crystal  symmetry  theory  remark  result  observed
TlInTeO6  P321  HSE06 hybrid DFT  -  theoretical Eg (direct) 2.14 eV; theoretical SOC-corrected band gap 2.13 eV; D_calc 7.84 g/cc; E_hull (compound itself excluded from the hull) 15 meV per atom  -
Sr2CuNi2GaTe2O12  P-1  r²SCAN+U  -  theoretical Eg (direct) 0.48 eV  -
Pb2UO5  Pbca  HSE06+D3  -  theoretical Eg (direct) 3.14 eV; D_calc 9.17 g/cc  -
Ca2PbSnSi2O10  P2_1  HSE06 hybrid DFT  -  theoretical Eg (direct) 3.25 eV  -
Ba3Zn3(TeO6)(PO4)2  P321  HSE06 hybrid DFT  -  theoretical Eg (direct) 5.13 eV  -
TiO2  C2/m  HSE06 hybrid DFT  -  theoretical Eg (direct) 4.12 eV; D_calc 3.75 g/cc; E_hull (compound itself excluded from the hull) 31 meV per atom  TiO2 (anatase, I41/amd): smallest direct gap 3.5 eV; TiO2 (rutile, P42/mnm): density 4.1 g/cm³ (powder)
Sr3Ge2Sb4  P2_1/c  r²SCANh  -  theoretical Eg (direct) 1.18 eV; D_calc 4.97 g/cc; E_hull (compound itself excluded from the hull) 22 meV per atom  -
CaTi2Nb4N10  Cm  r2SCAN meta-GGA  -  theoretical Eg (direct) 1.24 eV  -
InCrTeO6  P-31c  r²SCAN+U  -  theoretical Eg (direct) 1.98 eV  -
CdSiN2  Pna2_1  HSE06+D3  -  theoretical Eg (direct) 3.54 eV; theoretical SOC-corrected band gap 3.00 eV; D_calc 6.07 g/cc; E_hull (compound itself excluded from the hull) 47 meV per atom  -
Ba3V2O8  R-3m  HSE06 hybrid DFT  -  theoretical Eg (direct) 5.55 eV  band gap 3.8 eV (powder, diffuse reflectance)
ZnP2  P41212  HSE06 hybrid DFT  -  theoretical Eg (direct) 2.26 eV  smallest direct gap 2.46 eV (optical spectra)
SrPbS2  R-3m  HSE06 hybrid DFT  -  theoretical Eg (direct) 2.46 eV  -
LiMg2InF8  P2/c  HSE06 hybrid DFT  -  theoretical Eg (direct) 7.33 eV  -
ordered CsGa0.5Al0.5Te2  C2  HSE06 hybrid DFT  -  theoretical Eg (direct) 2.67 eV; theoretical SOC-corrected band gap 2.34 eV  -
BaLa2O4  P6_3mc  HSE06 hybrid DFT  -  theoretical Eg (direct) 4.47 eV  -
BSe  P-3m1  HSE06 hybrid DFT  -  theoretical Eg (direct) 4.17 eV; theoretical SOC-corrected band gap 3.38 eV; D_calc 3.96 g/cc; E_hull (compound itself excluded from the hull) 20 meV per atom  -
NaAlO2  Cm  r2SCAN meta-GGA  -  theoretical Eg (direct) 3.80 eV  -
Mg3Se2S  P6_3/mmc  HSE06 hybrid DFT  -  theoretical Eg (direct) 3.58 eV; D_calc 3.73 g/cc; E_hull (compound itself excluded from the hull) 36 meV per atom  -
KSiTe2  Fmm2  HSE06 hybrid DFT  -  theoretical Eg (direct) 2.25 eV; theoretical SOC-corrected band gap 1.99 eV  -
NdMg2SbO6  R-3  HSE06 hybrid DFT  4f levels left out  theoretical Eg (direct) 5.70 eV; theoretical SOC-corrected band gap 5.48 eV  -
YZr2VO8  I-4  HSE06 hybrid DFT  -  theoretical Eg (direct) 3.76 eV  -
Ag2AlBO4  I-4  HSEsol  -  theoretical Eg (direct) 2.80 eV; D_calc 6.22 g/cc; E_hull (compound itself excluded from the hull) 70 meV per atom  -
Ga2S3  Cmc2_1  r2SCAN meta-GGA  -  theoretical Eg (direct) 2.72 eV  Ga2S3 (α, monoclinic, Cc): optical gap 3.44 eV
Cs2ZnTe2  C2/m  HSE06 hybrid DFT  -  theoretical Eg (direct) 2.71 eV  -
Na2Hf(BO3)2  R-3  HSE06 hybrid DFT  -  theoretical Eg (direct) 6.94 eV  -
Mg5Cr7O16  C2221  r²SCAN+U  -  theoretical Eg (direct) 0.09 eV  -
Sr8Bi3SbO18  P-1  HSE06 hybrid DFT  -  theoretical Eg (direct) 2.16 eV; theoretical SOC-corrected band gap 2.11 eV  -
Ba2ZrSe4  I4/mmm  HSE06 hybrid DFT  -  theoretical Eg (direct) 1.05 eV; theoretical SOC-corrected band gap 0.85 eV  -
PtSiS  P2_13  HSE06 hybrid DFT  -  theoretical Eg (direct) 2.23 eV; theoretical SOC-corrected band gap 1.98 eV  -
tetragonal BaTiO3  P4mm  HSE06 hybrid DFT  -  theoretical Eg (direct) 3.77 eV; theoretical SOC-corrected band gap 3.31 eV  smallest direct gap 3.05 eV (tetragonal, single crystal, 298 K, from k^2 extrapolation, optical absorption edge), band gap 3.3 eV (perovskite, approximate)
CaBi2O6  I4/m  HSE06 hybrid DFT  -  theoretical Eg (direct) 1.99 eV  -